ScInN₂ (scandium indium nitride) [P4/mmm] / PBE (remark: doubtful: it includes the strain energy of another functional's geometry) / ΔHf -0.72 eV atom⁻¹
tistarite (Ti₂O₃) / revPBE (remark: doubtful: it includes the strain energy of another functional's geometry) / ΔHf -2.77 eV atom⁻¹ [experimental value: formation enthalpy = -1521 kJ/mol (298 K, Kubaschewski thermochemical tables)]
Ta₂O₅ (tantalum oxide) [Cmmm] / PW91 (remark: doubtful: it includes the strain energy of another functional's geometry) / ΔHf -2.94 eV atom⁻¹ [experimental value: Ta2O5 (β, orthorhombic): formation enthalpy = -2047.3 kJ/mol, or -3.0313 eV/atom]
Au₂BrCl [I4̄m2] / LDA / ΔHf -0.22 eV atom⁻¹
Cr-Co compound CrCo [P4/mmm] / MACE-MPA-0 (machine-learned potential) / ΔHf 0.05 eV atom⁻¹
WMoC (tungsten molybdenum carbide) [Pnc2] / r2SCAN / ΔHf -0.11 eV atom⁻¹
Mn3Cu2AuSn2 [Pm] / r2SCAN (remark: doubtful: it includes the strain energy of another functional's geometry) / ΔHf 0.01 eV atom⁻¹
CuAlI₄ (copper aluminum iodide) [C2/m] / PBE+D3(BJ) / ΔHf -0.68 eV atom⁻¹
Al₅GaP₂As₃Sb [Cm] / PBEsol / ΔHf -0.36 eV atom⁻¹
Sc₂AsPO₈ [I4̄m2] / r2SCAN / ΔHf -2.85 eV atom⁻¹
Sc₄InN₅ (scandium indium nitride) [R3̄m] / LDA (remark: doubtful: it includes the strain energy of another functional's geometry) / ΔHf -1.83 eV atom⁻¹
sinoite (Si₂N₂O) / LDA / ΔHf -1.96 eV atom⁻¹ [experimental value: formation enthalpy = -887.5 kJ/mol, or -1.84 eV/atom (sinoite, 298.15 K)]
spinel Y₂CdSe₄ / r2SCAN / ΔHf -1.79 eV atom⁻¹
Zn₃CdO₄ (zinc cadmium oxide) [Pm3̄m] / SevenNet-l3i5 (machine-learned potential) / ΔHf -1.14 eV atom⁻¹
BaAl2Si2 [Pnma] / MACE-MPA-0 (machine-learned potential) / ΔHf -0.30 eV atom⁻¹
K-Ba-Sr compound K₂Ba₃Sr₃ [R3m] / SevenNet-l3i5 (machine-learned potential) / ΔHf 0.09 eV atom⁻¹
Ga₂AsI [Cm], 2D sheet, 1 layer / rVV10 / ΔHf -0.21 eV atom⁻¹
CoO8I2 [R-3] / rev-vdW-DF2 / ΔHf -0.35 eV atom⁻¹
monoclinic Ag₃VO₄ / PBE (remark: doubtful: it includes the strain energy of another functional's geometry) / ΔHf -1.12 eV atom⁻¹
Ti3CN2 [Immm] / r2SCAN (remark: doubtful: it includes the strain energy of another functional's geometry) / ΔHf -1.68 eV atom⁻¹
AlB₅N₆ [P31m] / LDA (remark: doubtful: it includes the strain energy of another functional's geometry) / ΔHf -1.71 eV atom⁻¹
Al₄AsSb₃ [Amm2] / PBEsol / ΔHf -0.17 eV atom⁻¹
MgCd2Zn3O6 [P31m] / PBE / ΔHf -1.46 eV atom⁻¹
HfMoN₂ (hafnium molybdenum nitride) [P6̄m2] / BLYP (remark: doubtful: it includes the strain energy of another functional's geometry) / ΔHf -0.89 eV atom⁻¹